Computed values

* Ni4S (space group I-42m, No. 121), lattice fixed to that of Pd4S: mBEEF near-Fermi-level density of states (DOS, window half-width ≈ 0.4 eV) 0.919 states/eV per atom, spin polarization ratio near the Fermi energy -81.93 %, maximum atom-resolved spin moment 0.588 μB
* Sn4Si3 (space group R3m, No. 160): PET-OMat-S (machine-learned potential) heat of formation 0.2 eV/atom
* germanium(II) sulfide (space group Pmma, No. 51): rev-vdW-DF2 computed bandgap 0.0 eV; vs experimental value: GeS (Pnma): band gap 1.6 eV
* AgSn2Se3 (space group Immm, No. 71), (001) in-plane biaxial strain of +1%: SevenNet-0 (machine-learned potential) mean atomic volume 25 Å³ per atom
* Y2BiTe (space group Fd-3m, No. 227): PET-OMat-S (machine-learned potential) mean atomic volume 31 Å³ per atom
* BaHfAs2O8 (space group P-3m1, No. 164): DD-RSH-CAM computed lowest direct bandgap 7.978 eV, median photon energy hν for optical transitions 14.13 eV
* CePt2Al3 (space group P6/mmm, No. 191): SevenNet-0 (machine-learned potential) heat of formation -1.0 eV/atom
* N-niobia, (001) in-plane biaxial strain of +1%: CHGNet 0.3.0 (machine-learned potential) mean atomic volume 15 Å³ per atom; vs experimental value: unstrained Nb2O5 (C2/c): volume 11.91 Å³/atom (diffraction)
* MnFe4Pt3Co4 (space group Pmmm, No. 47): DFT (PBEsol) (remark: doubtful: it relaxed to a cell whose proportions differ from the given one's by over 8%) bulk modulus K 206 GPa
* Ti5Ta4Co (space group P4/mmm, No. 123): PET-OMat-S (machine-learned potential) (remark: without LO-TO splitting) top zone-centre optical mode 279 cm⁻¹
* V4GaC2As (space group P-6m2, No. 187): DFT (PBEsol) bulk modulus K 201 GPa
* TiRuIr2 (space group P4/mmm, No. 123): r2SCAN meta-GGA Θ_D (elastic) 432.7 K
* ScZrTaO6 (space group P42nm, No. 102), [001], [110] shear strain component = +1.5%: DFT (PBEsol) hole eff. mass (directional harmonic avg.) 2.035 m0, ΔE vs. the undeformed cell 0.665 meV per atom, tangential stress 1.405 GPa
* PtGe2O4 (space group P21/c, No. 14): optB88-vdW (remark: doubtful: it includes the strain energy of another functional's geometry) heat of formation -1.1 eV/atom
* Ir5Ag (space group P4/mmm): DFT (PBEsol) near-Fermi-level density of states (DOS, window half-width ≈ 0.2 eV) 0.894 states/eV per atom
* Sr2TeI2 (space group R-3m): BEEF-vdW hole eff. mass (directional harmonic avg.) 0.783 m0, polycrystalline shear modulus in the Voigt-Reuss-Hill approximation 6.72 GPa, polycrystalline Young's modulus (Hill) 17.14 GPa, stiffness matrix element C11 31.36 GPa, stiffness matrix element C12 8.28 GPa
* Mn3Fe2Co (space group Cm, No. 8): DFT (PBEsol) magnetic moment per atom 1.5 μ_B/atom
* Co2Ag2Ru3 (space group Cm, No. 8): DFT (PBEsol) magnetic moment per atom 0.5 μ_B/atom
* magnesium germanium diphosphide (space group Cm, No. 8): r2SCAN0 (remark: doubtful: it includes the strain energy of another functional's geometry) energy per atom referenced to the I-42d atomic arrangement 177.2 meV per atom
* Zr3TiC2Pb2 (space group P3m1, No. 156): r2SCAN meta-GGA density 8.807 g/cc, average distance from each atom to its closest neighbor 2.477 Å, unit-cell edge length a 3.362 Å, lattice constant c 14.64 Å, avg. NN distance at the Pb site (12 neighbors) 3.253 Å
* Fe7Ni (space group Cmmm, No. 65), (001) in-plane biaxial strain of +3.6%: vdW-DF-C09 magnetic moment per atom 2.1 μ_B/atom
* YCo (space group Cmcm): DFT-LDA near-Fermi-level density of states (DOS, window half-width ≈ 0.2 eV) 1.082 states/eV per atom, mean Fermi speed 1.686 10⁵ m/s
* AgLaPt2Al2 (space group P-3m1): PET-MAD-S 1.6 (machine-learned potential) bulk modulus K 102 GPa
* Si6CSn4Ge (space group P1), -0.5% biaxial strain in the (010) plane: r2SCAN meta-GGA unit-cell edge length a 5.606 Å, unit-cell parameter b 6.897 Å, lattice constant c 7.979 Å, density 4.514 g/cc, average distance from each atom to its closest neighbor 2.275 Å, shortest Sn–neighbor distance in the first coordination shell 2.518 Å